vdW-DF2 run on TiTaS2Te2 in P3m1 finished: ΔE_f = -0.87 eV/atom
rev-vdW-DF2 run on VNO2F6 in C2/m finished: cell volume per atom = 12.7 Å^3/atom
rev-vdW-DF2 run on 4H-niobium(IV) selenide finished: cell volume per atom = 21.6 Å^3/atom; vs experiment: volume = 22.24 Å³/atom (diffraction)
SOGGA11 run on Sc4Pd4SnPb in P4/mnc (remark: doubtful: it includes the strain energy of another functional's geometry) finished: energy relative to the ordered P4/m structure = 0.317 meV/atom
PBEsol+SOC run on CoPtCu3Al3 in P4mm finished: DOS near E_F (about ±0.2 eV) = 0.323 states/eV per atom, max. atomic spin moment m_s = 0.565 μ_B, maximum magnitude of the site-projected orbital moment = 0.029 μ_B
r²SCAN run on La3TiAl2O9 in P-3m1, at 3 GPa finished: calculated bandgap = 0.00 eV
MN15-L run on HCoOCl in P63mc, magnetic configuration: parallel finished: net magnetic moment μ = 0.75 μB/atom
HSE run on BaPb5O6 in C2/m finished: mass per unit volume = 9.122 g cm⁻³, average nearest-neighbor distance ⟨d_NN⟩ = 2.338 angstrom, a = 6.618 angstrom, b lattice parameter = 11.16 angstrom, c-axis lattice parameter = 6.487 angstrom, conventional unit cell angle β = 105.2 °
HSE run on BaTl2MoWO8 in R3m finished: calculated E_g (direct) = 5.121 eV
SOGGA11 run on Sc3ZrAu2 in P4/mmm finished: ΔE_f = -0.57 eV/atom
r²SCAN run on tin(II) selenide in Pm-3m, lattice parameters set to SnTe values finished: DOS near E_F (about ±0.2 eV) = 0.404 states/eV per atom, average Fermi velocity = 4.695 10⁵ m/s
MACE-MPA-0 (machine-learned potential) run on TaMoO5 in P4/nmm finished: min. optical phonon freq. at Γ (imag. as negative) = 40.49 cm-1